[DFT (LDA)] SnGeSeTe (11-20) in R3m, no. 160, 8.3 Å slab: electron affinity = 4.19 eV
[DFT-r2SCAN] Mg5ZnO6 in C2/m, no. 12: lattice constant a = 15.46 Å, lattice constant b = 2.977 Å, lattice constant c = 5.154 Å, β of the conventional cell = 109.5 °
[DFT-PBE] MgZnSe2 in R3m, Ga substituting for Mg, 1 in 7: net spin moment of the cell = 0.924 μB, largest spin moment on one atom = 0.223 μB
[DFT-r2SCAN] SnPbSi3Ge5 in Cm, no. 8: mean distance from Sn to its 4 nearest neighbours = 2.623 Å, mean distance from Pb to its 4 nearest neighbours = 2.682 Å
[PET-MAD-S 1.6 (machine-learned potential)] orthorhombic osmium diboride (100), 7.2 Å slab: surface energy = 2.74 J/m²
[HSE06@PBE] beta-gallium sesquioxide (100), 17.9 Å slab: calculated band gap = 3.94 eV; vs experiment: bulk Ga2O3 (β, C2/m): optical gap 4.7 eV (single crystal, (100) face, UV transmission)
[PBE+D3(BJ)] magnesium telluride, (10-10) film, t ≈ 12 Å, outermost Te atoms replaced with Se: electron affinity = 3.47 eV
[WC] BaSrZrRuO6 in Pmmm (remark: doubtful: it includes the strain energy of another functional's geometry): energy of mixing from Sr2ZrRuO6 and Ba2ZrRuO6 in the P4/mmm structure = 1.520 meV/atom
[SevenNet-l3i5 (machine-learned potential)] CuTiO2 in R-3m, no. 166: volume = 11.7 Å³ per atom
[DFT-PBEsol] CoPtNi2Si4 in P21/m, no. 11, Zn_Si (next to 2 Co, 3 Ni, 1 Pt and 2 Si), with 6.25% zinc: density of states within about 0.4 eV of the Fermi level = 0.297 states/eV per atom
[DFT-PBE] PbSnSe2 (11-20) in R-3m, no. 166, 13.0 Å slab: surface energy = 0.23 J/m²
[MACE-MPA-0 (machine-learned potential)] TiSi2-type titanium digermanide (100), 6.3 Å slab: surface energy = 1.47 J/m²
[PET-OMAD-S (machine-learned potential)] Cs2RbSn3I9 in P-3m1, no. 164: volume = 46.0 Å³ per atom
[DFT-PBE] V in Im-3m: volume = 13.5 Å³ per atom; vs experiment: volume 13.85 Å³/atom (300 K, diffraction)
[LDA (VWN)] rock-salt aluminium arsenide (001) in Fm-3m, no. 225, 15.8 Å slab (remark: doubtful: it includes the strain energy of another functional's geometry): surface energy = 0.61 J/m²
[DFT-r2SCAN] NbVO5 (010) in Cm, no. 8, 9.2 Å slab: surface energy = 0.71 J/m²
[DFT-PBEsol] tetragonal hafnium(IV) oxide (100), 8.9 Å slab: surface energy = 1.65 J/m²
[PW91] SnSi3 in R3, neutral Si-on-Sn antisite (site 3 of 3), 24-atom cell: calculated widest gap near the Fermi level = 0.292 eV, calculated gap between filled and empty levels = 0.292 eV
[MACE-MPA-0+D3(BJ) (machine-learned potential)] Be3ZnSTe3 in R3m: bulk modulus = 65 GPa
[DFT (LDA)] MoN in I4/mmm, (101) surface, 8.3 Å film: work function = 4.69 eV; vs experiment: MoN (phase not stated): work function 5.33 eV (capacitor top electrode material)
[DFT-PBE] Li2Ag5 (001) in C2/m, no. 12, 8.6 Å slab: mean distance to the nearest neighbour = 2.769 Å, distance between the film's outermost nuclei = 6.917 Å, shortest distance between two atoms = 2.708 Å
[RPBE] ZrCoBi in F-43m, no. 216, neutral Bi_Co, 24-atom supercell: largest spin moment on one atom = 0.000 μB
[DFT (LDA)] FeB-type TiSi in Pnma, (001) surface, 7.5 Å film: surface energy = 2.87 J/m²
[DFT-HSE06] Si3GeSn2 in P1, no. 1: calculated widest gap near the Fermi level = 0.504 eV, calculated gap between filled and empty levels = 0.504 eV
[DFT-PBEsol] Hf8N5 in P-4m2, no. 115, neutral v_Hf (site 4 of 4), 26-atom host supercell, N-rich regime: formation energy = 1.31 eV
[r2SCAN+SOC] RuPb2 (100) in P42/mnm, no. 136, 6.7 Å slab: work function = 3.99 eV
[DFT-PBE] B1 lutetium(III) nitride (001), 9.5 Å slab: ionization energy = 3.27 eV
[DFT-PBE] columbium carbide in F-43m, no. 216, neutral v_Nb, 32-atom supercell: density of states within about 0.4 eV of the Fermi level = 0.439 states/eV per atom
[DFT-r2SCAN] Si2GeO6 in C222, no. 21 (remark: doubtful: it includes the strain energy of another functional's geometry): energy of mixing from SiO2 and GeO2 in the P6222 structure = 4.290 meV/atom
[MEAM (force field)] MnFe6 (100) in C2/m, no. 12, 8.9 Å slab: surface energy = 2.45 J/m²
[PET-OMat-S (machine-learned potential)] FeNi2 in P2/m, (001) surface, 6.0 Å film: surface energy = 2.21 J/m²
[DFT (LDA)] BeCdSSe in R3m, no. 160, N_S, on 1 of 7 sublattice sites: lattice constant a = 3.773 Å, lattice constant c = 18.83 Å, mean distance from the doped site to its nearest neighbour = 1.578 Å, change in volume per atom = -3.415 %